First-principles data

Calculations on a thin (11-20)-oriented layer of SrPbCl4 (≈8-Å-thick layer, film plane {110} in the underlying cubic frame) with PBE0@PBE yield an ionization potential of 7.65 eV.

Calculations on the (100) face of Sr2HfTiO6 [I4/m] (8.5 Å thick) with PBE+U yield an ionization potential of 5.73 eV.

Calculations on Ga substituting for Si (next to 5 Ge and 5 W) in WGeSi [Cm] (1 in 12) with GGA-PBEsol yield an electronic DOS in a window of about ±0.4 eV centered on the Fermi energy of 0.222 states/eV per atom.

Calculations on the (10-10) face of Ti2HfCN2 [P-3m1] (10.7 Å thick) with SevenNet-l3i5 (machine-learned potential) yield a surface energy γ of 2.51 J m-2.

With r²SCAN, we obtain for a neutral O interstitial in Ag3AsO4 [P-43n] (32-atom cell) a largest displacement magnitude among host-lattice atoms of 0.320 Å.

With r²SCAN, we obtain for a Vac(Si)^{0} center (site 2 of 2) in HfSnGe2Si2N8 [P1] (periodic cell with 28 atoms) an average nearest-neighbor outward relaxation at the defect site of 0.284 Å and a largest displacement magnitude among host-lattice atoms of 0.421 Å.

With WC, we obtain for the (110) face of CsCl-type AgSc (7.2 Å thick) (remark: doubtful: it includes the strain energy of another functional's geometry) a surface energy γ of 1.42 J m-2.

With GGA-PBEsol, we obtain for WTiO4 [Cm] (remark: doubtful: the cell isn't fully relaxed) an atomic volume of 12.0 Å3/atom.

Calculations on Zn2SeTe [Cm] (at a (11-20) biaxial strain of -1.5%) with GGA-PBE yield a calculated largest eigenvalue gap in the neighborhood of the Fermi level of 0.502 eV and a calculated gap between the highest occupied and lowest unoccupied levels of 0.502 eV. As measured, unstrained ZnSe0.5Te0.5 (alloy, F-43m) has a band gap of 2.12 eV.

With GGA-PBEsol, we obtain for a Vac(W)^{0} center (site 1 of 2) in W3MoSi8 [P2/m] (periodic cell with 24 atoms) an average nearest-neighbor outward relaxation at the defect site of -0.057 Å and a largest displacement magnitude among host-lattice atoms of 0.081 Å.

With GGA-PBEsol, we obtain for an O(N) center in Mn2Co2N [Cmmm] (1/5 substitution) a lattice parameter a of 5.676 Å, a b lattice parameter of 6.376 Å, a c-axis lattice parameter of 2.761 Å, a mean dopant–neighbour distance over the 6 closest atoms of 1.952 Å and a relative change in volume per atom of 0.794 %.

With rev-vdW-DF2, we obtain for Hf2TeSe3 [P-3m1] an electronic DOS in a window of about ±0.4 eV centered on the Fermi energy of 0.123 states/eV per atom.

Calculations on the (11-20) face of SnGe2SSe2 [P3m1] (7.9 Å thick) with PET-OMAD-S (machine-learned potential) yield a surface energy γ of 0.29 J m-2.

With GGA-PBEsol, we obtain for the (11-20) face of CSi7 [R3m] (5.5 Å thick) a surface energy γ of 1.06 J m-2.

With GGA-PBEsol, we obtain for the (0001) face of β-Sn3N4 (3.5 Å thick) an ionization potential of 6.11 eV. In experiments on Sn3N4 (Fd-3m), the ionisation energy is 5.9 eV (film).

With GGA-PBEsol, we obtain for a Vac(Ti)^{0} center in TiTaC2 [R-3m] (32 atoms per supercell, pure elements as reference) a defect formation energy of 7.67 eV.

With PBE+D3(BJ), we obtain for the (010) surface of MgGeP2 [Pna21] (4.1 Å film) an EA of 3.97 eV.

Calculations on Hf2ZrS2Se4 [Cm] with rVV10 yield an E_f of -1.43 eV per atom.

Calculations on a sheet of WTe2 [Pmn21] (2 layers) with r²SCAN+rVV10 yield an E_vac − EF of 4.67 eV. When WTe2 (Pmn21) is measured, the work function is 4.9 eV ((001) face, laser ARPES).

Calculations on Fe substituting for Ru in Co3Ru [P63/mmc] (1 in 6) with GGA-PBEsol yield a lattice parameter a of 4.996 Å, a c-axis lattice parameter of 3.993 Å, a mean dopant–neighbour distance over the 12 closest atoms of 2.476 Å and a relative change in volume per atom of -0.835 %.

Calculations on VTiCN [R3m] with r²SCAN yield a lattice parameter a of 2.967 Å and a c-axis lattice parameter of 14.62 Å.

With GGA-PBE, we obtain for Ba4ZnCd3O4Se4 [Pm] an atomic volume of 24.7 Å3/atom.

Calculations on the (100) face of NbAsP [C2/m] (12.1 Å thick) with LDA yield a calculated E_gap of 0.00 eV.

With GGA-PBE, we obtain for a (100) film of CoPt2Ni3 (about 13 Å thick (on the ordered crystal's own axes)) an E_vac − EF of 5.16 eV.

With PBEsol+D3(BJ), we obtain for the (110) face of chalcopyrite MgSiAs2 [I-42d] (6.3 Å thick) an EA of 4.73 eV.

Calculations on the (11-20) surface of O3-NaRhO2 [R-3m] (9.4 Å film) with GGA-PBE yield an E_vac − EF of 3.60 eV.

Calculations on a Sn(Sb) center in Sb [C2/m] (12.5% Sn doping, -1% biaxial strain in the (10-10) plane) with PBE+SOC (remark: doubtful) yield an electronic DOS in a window of about ±0.4 eV centered on the Fermi energy of 0.356 states/eV per atom.

With PBE+D3(BJ), we obtain for a sheet of Ge2CO2 [I-4m2] (3 layers) an electron band mass of 0.29 m0.

Calculations on TiNbO4 [P-421m] with RPBE yield a maximum local spin moment of 0.451 Bohr magnetons.

Calculations on the (10-10) face of hexagonal close-packed Pd (14.1 Å thick) with GGA-PBE (remark: doubtful: it includes the strain energy of another functional's geometry) yield a surface energy γ of 1.36 J m-2. When Pd (fcc, Fm-3m) is measured, the mean surface energy is 2.1 J/m².

Calculations on an ultrathin sheet of 2H-WS2 (1-layer) with r²SCAN+rVV10 yield a calculated minimum direct band gap of 1.969 eV. Experiment gives bulk WS2 (P63/mmc) a smallest direct gap of 1.97 eV (spectroscopic ellipsometry).

With LDA, we obtain for a neutral Cs vacancy in CsRbH2 [R-3m] (28-atom cell, from the pure elements) a defect formation energy of 2.85 eV.